Computed values

According to r²SCAN, Pd$_2$RhTi (space group P4/mmm, no. 123) has a K$_0$ of 215 GPa.

According to r2SCAN+U, SnCeF$_7$ (space group P2$_1$, no. 4) has a ρ$_{calc}$ of 4.38 g/cm³ and a formation energy with respect to competing phases of 6 meV atom⁻¹.

At the r²SCAN level, ReW$_3$B$_4$ (space group Imm2, no. 44) (NSP calculation) shows a ΔE$_f$ of -0.3 eV atom⁻¹.

According to r2SCAN+rVV10, VRbCl$_3$ (space group P6$_3$/mmc, no. 194) has a V/N of 25 A^3/atom. As measured, it has a volume of 25.77 Å³/atom (diffraction).